tetragonal AlGa2Fe (space group No. 113) was studied in r2SCAN meta-GGA, where its volume per atom equals 15 Å3/atom. Within r2SCAN meta-GGA, trigonal V3Nb6O11 (space group No. 164) is found to have a volume per atom of 11 Å3/atom. GaVO4 (space group P212121) was studied in r2SCAN meta-GGA, where its volume per atom equals 17 Å3/atom. rhombohedral AuMgLuS3 (space group No. 160) was studied in HSEsol, where its volume per atom equals 24 Å3/atom. hexagonal Al3ZnNiPr (space group No. 187) was studied in r2SCAN meta-GGA, where its volume per atom equals 17 Å3/atom. Within r2SCAN meta-GGA, monoclinic In2O3 (diindium trioxide) (space group No. 14) (non-spin-polarized) is found to have a volume per atom of 13 Å3/atom. As measured, In2O3 (R-3c) has a volume of 12.61 Å³/atom (diffraction). hexagonal HgNbHf2B4 (space group No. 187) was studied in r2SCAN meta-GGA, where its volume per atom equals 12 Å3/atom. Within r2SCAN meta-GGA, rhombohedral Ta2Al3LaSr2Ba2O15 (space group No. 166) is found to have a volume per atom of 12 Å3/atom. orthorhombic SnCsON (space group No. 61) was studied in r2SCAN meta-GGA, where its volume per atom equals 21 Å3/atom. Within r2SCAN meta-GGA, orthorhombic SrGe2O5 (space group No. 62) is found to have a volume per atom of 15 Å3/atom. trigonal Cs2TeO3 (caesium tellurite) (space group No. 147) was studied in r2SCAN meta-GGA, where its volume per atom equals 27 Å3/atom. trigonal Al4AgY3Ba4O15 (space group No. 156) was studied in r2SCAN meta-GGA, where its volume per atom equals 14 Å3/atom. monoclinic CrVO4H2 (space group No. 6) was studied in r2SCAN+rVV10, where its volume per atom equals 9 Å3/atom. NbTe3 (space group Cmcm) was studied in vdW-DF3-opt2, where its volume per atom equals 26 Å3/atom. Within r2SCAN meta-GGA, Cs2InAlSe4 (space group C2/c) is found to have a volume per atom of 34 Å3/atom. Within r2SCAN meta-GGA, SrZr(BO3)2 (space group R-3) is found to have a volume per atom of 12 Å3/atom. trigonal GaIn2HgS3 (space group No. 164) was studied in HSE06+D3, where its volume per atom equals 25 Å3/atom. Within r2SCAN meta-GGA, TiRuTe (space group F-43m) is found to have a volume per atom of 19 Å3/atom. Within r2SCAN meta-GGA, trigonal GaZnPS (space group No. 156) is found to have a volume per atom of 20 Å3/atom. rock-salt PbSe (space group Fm-3m) was studied in r2SCAN meta-GGA, where its volume per atom equals 29 Å3/atom. Experimentally, it has a volume of 28.45 Å³/atom (120 K, diffraction). Within r2SCAN meta-GGA, BaPd4Sb4 (space group Cmcm) is found to have a volume per atom of 24 Å3/atom. Within r2SCAN meta-GGA, hexagonal SnTi2Hf3B8 (space group No. 187) is found to have a volume per atom of 11 Å3/atom. Ba2HfNbO5N (space group P4mm) was studied in HSE06 hybrid DFT, where its volume per atom equals 14 Å3/atom. tetragonal TlRbS2 (space group No. 140) was studied in r2SCAN meta-GGA, where its volume per atom equals 28 Å3/atom.